DFT results

- Sn2Al2Co (space group C2/m, monoclinic): LDA D(E) averaged from about 0.2 eV below to about 0.2 eV above EF 0.411 states/eV per atom
- Ag8Ge (space group I4/mmm, tetragonal): PET-MAD-S 1.6 (machine-learned potential) C44 34.61 GPa, ν (Hill average) 0.380, polycrystalline P-wave velocity 3.449 km s⁻¹, transverse wave speed cT in a polycrystalline solid 1.517 km s⁻¹, θD from elastic constants 196.5 K
- NbTi (space group Pmm2, orthorhombic): HISS (remark: doubtful: it relaxed to a cell whose proportions differ from the given one's by over 8%) D(E) averaged from about 0.2 eV below to about 0.2 eV above EF 0.880 states/eV per atom
- Al2RuCu2 (space group I4/mmm): MACE-MPA-0 (machine-learned potential) ΔEf -0.45 eV per atom
- C22H24S2 (space group P-1), at 1 GPa: HSE06+D3 lattice constant a 4.394 Å, cell length b 7.589 Å, lattice parameter c 12.67 Å, density ρ 1.403 g/cc, mean nearest-neighbour (NN) spacing 1.165 Å, shortest S–neighbor distance in the first coordination shell 1.719 Å
- V3Ni (space group Pm-3n): optB88-vdW theoretical E_gap 0.00 eV; vs experiment: band gap = 0 eV (A15, a metal, no gap)
- C6H6Cl6FeO9Ru2 (space group P-1, triclinic), under an applied pressure of 0.5 GPa: rVV10 theoretical E_gap 0.59 eV
- Cu2Co2TeO6 (space group C2/m): HSE06 magnetization M 0.55 μB per atom
- CaBi2S4 (space group I422): PBEsol0 theoretical E_gap 1.53 eV
- Al2PSb (space group P3m1, trigonal), constrained to the Ga2PSb lattice: r²SCAN mean nearest-neighbour (NN) spacing 2.454 Å, average of the 4 shortest interatomic distances from the Al site 2.517 Å
- GaCo6Cu5 (space group Cmmm, orthorhombic): vdW-DF-cx (remark: doubtful: it includes the strain energy of another functional's geometry) ΔEf 0.12 eV per atom
- Si4GeSn3 (space group P3m1), +0.8% biaxial strain in the (0001) plane: WC D(E) averaged from about 0.2 eV below to about 0.2 eV above EF 0.031 states/eV per atom
- Al3InAsSb3 (space group R3m, rhombohedral): r²SCAN density ρ 4.516 g/cc, mean nearest-neighbour (NN) spacing 2.616 Å, lattice constant a 4.360 Å, lattice parameter c 42.61 Å, average of the 4 shortest interatomic distances from the As site 2.612 Å
- GaRhGd (space group C2/m, monoclinic): PBEsol volume 19.7 Å³ per atom
- C4Cl4S3 (space group P-1): optPBE-vdW ΔEf -0.06 eV per atom
- TiHfSSe2Te (space group Pm, monoclinic), shear strain of +4.5% between the [001] and [010] directions: HSE06+D3(BJ) (remark: doubtful: the cells may differ in a second way, such as a distortion that only some of them made, so their differences needn't come from the stated change) theoretical E_gap 0.26 eV
- Pb3SnSe2Te2 (space group P4mm): PET-OMat-S (machine-learned potential) lowest optical phonon frequency at Γ (imaginary shown as negative) -67.46 cm⁻¹
- Ta3SBr7 (space group Cm, monoclinic), -3% strain applied along the [010] axis: rev-vdW-DF2 reflectance R at λ = 589 nm 26.42 %, n(589 nm) 3.054, imaginary part of the refractive index at 589 nm 0.409, n(193 nm) 2.620, imaginary part of the refractive index at 193 nm 1.623
- SiO2 (space group P212121, orthorhombic): non-SCC DFTB (tight binding) volume 13.5 Å³ per atom; vs experiment: SiO2 (P3221): volume = 12.55 Å³/atom (diffraction)
- wolframite-type MoMnO4: PBEsol+U highest spin moment of any atom 4.487 μB
- CdHgSSe (space group P3m1): PET-OMat-S (machine-learned potential) G_Hill 14.95 GPa, polycrystalline Young's modulus (Hill) 40.53 GPa, C11 67.12 GPa, C12 39.61 GPa, C13 32.14 GPa, C33 79.70 GPa
- p-chloranil (C6Cl4O2), (001) in-plane biaxial strain of +1.5%, no out-of-plane cell relaxation: rVV10 strain energy 0.679 meV per atom, mean in-plane stress σ∥ (positive = tensile) 0.415 GPa
- SnZnCl6 (space group R-3, rhombohedral): r²SCAN C33 77.60 GPa, C44 21.34 GPa, ν (Hill average) 0.256, polycrystalline P-wave velocity 4.048 km s⁻¹, transverse wave speed cT in a polycrystalline solid 2.320 km s⁻¹, θD from elastic constants 269.4 K
- Pd2Co2Fe3Mn3 (space group P4mm, tetragonal): PBEsol volume 12.1 Å³ per atom
- Mn3Cr (space group Pm-3m, cubic): MEAM (force field) lowest optical phonon frequency at Γ (imaginary shown as negative) 82.93 cm⁻¹
- AgAu3La4 (space group Pmm2, orthorhombic): r²SCAN volume 28.0 Å³ per atom
- WMnN2 (space group P63/mmc, hexagonal): r²SCAN (remark: doubtful) near-EF spin polarization -6.60 %, G_Hill 124.9 GPa, polycrystalline Young's modulus (Hill) 324.1 GPa, C11 537.9 GPa, C12 169.3 GPa, C13 109.6 GPa
- Bi2SnHf6 (space group P-6, hexagonal): PET-MAD-S 1.6 (machine-learned potential) configurational energy relative to the ordered P-62m structure containing 50% unlike pairs 24.62 meV per atom
- Mg2Cd2S3Te (space group R3m): revM11 theoretical minimum direct band gap 6.522 eV
- In3CuP2Te2 (space group P-4m2, tetragonal): PET-MAD-S 1.6+D3(BJ) (machine-learned potential) ΔEf -0.34 eV per atom
- LiB (space group P63/mmc, hexagonal), constrained to the RhB lattice: r²SCAN D(E) averaged from about 0.2 eV below to about 0.2 eV above EF 0.526 states/eV per atom, average band velocity magnitude at EF 5.671 10⁵ m/s
- Sr2Ga2Se5 (space group Ima2): PET-OMAD-S (machine-learned potential) (remark: without LO-TO splitting) highest Γ-point phonon frequency 245 cm⁻¹